Calculated properties

With DFT (r2SCAN), we obtain for Cu2ScC2 (P-3m1) a shear modulus μ of 88.3 GPa and an E of 229 GPa.
Calculations on Ba2PCl (R-3m) with G0W0@r2SCAN yield a minimum direct G0W0 band gap (r2SCAN starting point) of 2.29 eV and a difference between the direct and fundamental band gaps (G0W0 from r2SCAN) of 0.00 eV.
With a fit to the RPA's screening (on r2SCAN's bands), we obtain for HgTl2S2 (C2/m) a reciprocal screening length of 1.18 Å⁻¹.
Calculations on Sr4PtBi2 (I-42d) with DFT-PBE yield a V/N of 35.3 Å3/atom.
With r2SCANh, we obtain for TaBaLiSe4 (P2/m) a computed band gap Eg of 0.73 eV.
Calculations on BiIrSe (Pmn21) with a Pourbaix diagram (r2SCAN+rVV10, with tabulated energies of ions and oxides) yield a highest atomic fraction in aqueous or gaseous species (excluding O and H atoms) at pH 7 over the potential range −0.7 to 0.7 V of 33 %, a Pilling–Bedworth ratio for the O-containing solids formed at the material's least stable point from −0.7 to 0.7 V at pH 7 of 0.0 and a maximum aqueous decomposition free energy ΔG_pbx between −0.7 and 0.7 V at pH 7 of 0.43 eV per atom.
With DFT-PBE, we obtain for NaVTe2 (P-3m1) a magnetic moment per atom of 0.50 μ_B/atom.
Calculations on Th3GeO4 (R-3m) with DFT (r2SCAN) yield a volumetric mass density of 9.65 g cm⁻³ and a cohesion energy of 7.41 eV per atom.
Calculations on NiK3O3 (P21/m) with DFT (r2SCAN) (remark: the magnetic order is undecided) yield a magnetic moment per atom of 0.43 μ_B/atom.
Calculations on Tl2SiF6 (Fm-3m) with r2SCAN0 yield a computed band gap Eg of 7.17 eV.
With DFT (r2SCAN), we obtain for a (100) slab of AlY3 (Pm-3m) a surface energy per unit area of 1.00 J/m2.
Calculations on TaO2Cl (Cmmm) with r2SCAN+rVV10 yield a formation energy of -2.66 eV per atom.
With DFT (r2SCAN), we obtain for Li10CuO8 (P-4) a formation energy of -1.51 eV per atom.
Calculations on CoF2 (P-3m1) with r2SCAN+U yield a volumetric mass density of 4.62 g cm⁻³ and an E_compound − E_competing phases of 50 meV atom⁻¹. As measured, CoF2 (tetragonal, P42/mnm) has a density of 4.46 g/cm³.
Calculations on Fe2CuNaSe4 (Cm) with DFT (r2SCAN) yield a maximum altermagnetic spin splitting of 0.33 eV, an average altermagnetic spin splitting of 0.080 eV and an E(lowest non-altermagnetic order) − E(lowest altermagnetic order) of 0.3 meV per magnetic atom.
With DFT-PBE, we obtain for PrBS3 (Pna21) a V/N of 21.0 Å3/atom. Measurements on it find a volume of 20.19 Å³/atom (298 K, diffraction).
Calculations on GdIn (P4/mmm) with DFT (r2SCAN) yield a shear modulus μ of 23 GPa and an E of 60 GPa.
Calculations on IrFeSrNaO6 (R3) with PBE0 yield a formation energy of -1.56 eV per atom.
Calculations on Ni2Si3B (R3m) with DFT (r2SCAN) yield a volumetric mass density of 5.01 g cm⁻³, a cohesion energy of 5.06 eV per atom and a DOS(EF) of 0.151 per eV per atom.
With r2SCAN+U, we obtain for CrNiLiO3 (C2/m) a volumetric mass density of 5.17 g cm⁻³ and an E_compound − E_competing phases of 14 meV atom⁻¹.
With DFT (r2SCAN), we obtain for MgEu2F6 (I4/mmm) a volumetric mass density of 6.17 g cm⁻³, an E_compound − E_competing phases of 51 meV atom⁻¹ and a cohesion energy of 5.22 eV per atom.
With hybrid DFT (HSE06), we obtain for Cs2SnSe3 (C2/m) a computed band gap Eg of 2.80 eV.
With DFT (r2SCAN), we obtain for W2NbTaB4 (Pmm2) a V/N of 10.8 Å3/atom.
Calculations on K2NaNbO4 (P21/m) with DFT (r2SCAN) yield a magnetic moment per atom of 0.00 μ_B/atom.
Calculations on Au4TeI2 (C2/m) with r2SCAN+D4 yield a magnetic moment per atom of 0.00 μ_B/atom.
Calculations on TlCu2VS4 (Ama2) with r2SCAN+rVV10 yield a volumetric mass density of 4.98 g cm⁻³ and a cohesion energy of 4.19 eV per atom.
Calculations on BiLi5O4 (C2) with DFT (r2SCAN) yield a V/N of 10.2 Å3/atom.
With DFT (r2SCAN), we obtain for Nb3TiP8 (Pm) a V/N of 15.9 Å3/atom.
With r2SCAN+D4, we obtain for S7O (P21) a computed band gap Eg of 2.33 eV.
Calculations on IrLiSi (I4mm) with DFT-PBE yield a V/N of 12.4 Å3/atom.
Calculations on CrLaN2 (Fdd2) with DFT (r2SCAN) yield a V/N of 14.2 Å3/atom.
With r2SCAN+rVV10, we obtain for KCrVO6 (P21) a V/N of 13.6 Å3/atom.